crystal & space group & system & functional & remark & result & experiment \\
\hline
NaLuBiI & P4/mmm & - & r²SCAN+rVV10 & - & calculated smallest direct gap 0.201 eV & - \\
cubic silver tantalate & - & - & SevenNet-l3i5 (machine-learned potential) & - & volume 12.8 Å³/atom & AgTaO3 (R3c): volume 12.10 Å³/atom (diffraction) \\
tetragonal Co₂IrPd₂Si₅ & P4mm, no. 99 & - & PBE & - & density of states within about 0.2 eV of the Fermi level 0.581 states/eV per atom & - \\
hexagonal Ti₂NBr & P6̄m2, no. 187 & - & PET-OMat-S (machine-learned potential) & without LO-TO splitting & top optical phonon 426 cm-1 & - \\
monoclinic NbW₃S₂Se₆ & Cm, no. 8 & - & PBE+D3(BJ) & - & shortest distance from S to its first shell of neighbours 2.412 Å; longest distance from S to its first shell of neighbours 2.453 Å & - \\
wolframite nickel tungsten oxide & - & +0.75% biaxial strain parallel to (001) & PBE & - & volume 11.0 Å³/atom & unstrained NiWO4 (P2/c): volume 10.65 Å³/atom (diffraction) \\
trigonal In₅GaPAs₅ & P3m1, no. 156 & -0.75% biaxial strain parallel to (0001) & PBEsol & - & volume 26.6 Å³/atom & - \\
tetragonal RbCdSb & P4/nmm, no. 129 & (001) in-plane biaxial strain of +2.4%, no out-of-plane cell relaxation & PET-OMAD-S+D3(BJ) (machine-learned potential) & - & lowest optical phonon at the zone centre (negative if imaginary) 38.59 cm⁻¹ & - \\
monoclinic WSSe & Cm, no. 8 & -1.6% biaxial strain parallel to (100) & GFN1-xTB (tight binding) & - & hole mass (harmonic mean over directions) 0.833 m_e; energy relative to the unstrained cell 6.415 meV/atom; mean in-plane stress, positive in tension -3.703 GPa & - \\
monoclinic Hf₂Zr₂Si₃Ge & Pm, no. 6 & - & PBEsol & - & density of states within about 0.2 eV of the Fermi level 0.262 states/eV per atom & - \\
VOF & P21/c & - & PBEsol & - & volume 10.0 Å³/atom & - \\
tetragonal HfGeO₄ (hafnium germanate) & I4₁/a, no. 88 & - & SevenNet-0+D3(BJ) (machine-learned potential) & - & lowest optical phonon at the zone centre (negative if imaginary) 124.3 cm⁻¹ & - \\
CaCO3 & Ama2 & at 2.5 GPa & PBE & - & lattice constant a 8.528 Å; lattice constant b 6.337 Å; lattice constant c 4.545 Å; density 2.706 g/cm³; mean distance to the nearest neighbour 1.507 Å; shortest distance from O to its first shell of neighbours 1.293 Å & CaCO3 (Ama2): a = 8.491, b = 6.391, c = 4.503 Å (diffraction, on the paper's own axes); CaCO3 (calcite, R-3c) at ambient pressure: density 2.71 g/cm³ (298 K) \\
2H-gold & - & (112̄0) in-plane biaxial strain of +1%, no out-of-plane cell relaxation & r²SCAN+D4 & doubtful & density of states within about 0.2 eV of the Fermi level 0.288 states/eV per atom & - \\
cubic Cs₂KYF₆ & Fm3̄m, no. 225 & - & LDA & without LO-TO splitting & top optical phonon 516 cm-1 & - \\
monoclinic Pr₄V₇Sn₂Ge₄ & C2/m, no. 12 & - & PBE & - & volume 21.1 Å³/atom & - \\
TaTi2PdSi4 & Pmmm & at 20 GPa & TPSS & - & density of states within about 0.2 eV of the Fermi level 0.590 states/eV per atom & - \\
rhombohedral PbHgS₂ & R3̄m, no. 166 & at 2 GPa & LDA & - & lattice constant a 3.969 Å; lattice constant c 18.99 Å; density 9.075 g/cm³; mean distance to the nearest neighbour 2.748 Å; shortest distance from Pb to its first shell of neighbours 2.866 Å; longest distance from Pb to its first shell of neighbours 2.866 Å & - \\
orthorhombic SnGeS₃Se & Ima2, no. 46 & - & PBE & - & volume 23.5 Å³/atom & - \\
trigonal Ni₅Cu₃Al₄ & P3m1, no. 156 & - & PBEsol & - & volume 11.6 Å³/atom & - \\
monoclinic CdHgZn₂Te₄ & Cm, no. 8 & - & PET-MAD-S 1.6 (machine-learned potential) & - & bulk modulus 42 GPa & - \\
orthorhombic In₂GaTl₂Sb₅ & Imm2, no. 44 & - & PBE & - & density 6.058 g/cm³; mean distance to the nearest neighbour 2.817 Å; lattice constant a 4.671 Å; lattice constant b 23.34 Å; lattice constant c 6.621 Å; mean distance from the Tl site to its 4 nearest neighbours 2.925 Å & - \\
orthorhombic Fe₂CoPt₃Ni₂ & Pmm2, no. 25 & - & EAM (force field) & - & shear modulus (Hill average) 48.96 GPa; Young's modulus (Hill average) 135.5 GPa & - \\
monoclinic Sn₂SiC₃ & Cm, no. 8 & - & PBEsol & - & energy of formation 0.50 eV/atom & - \\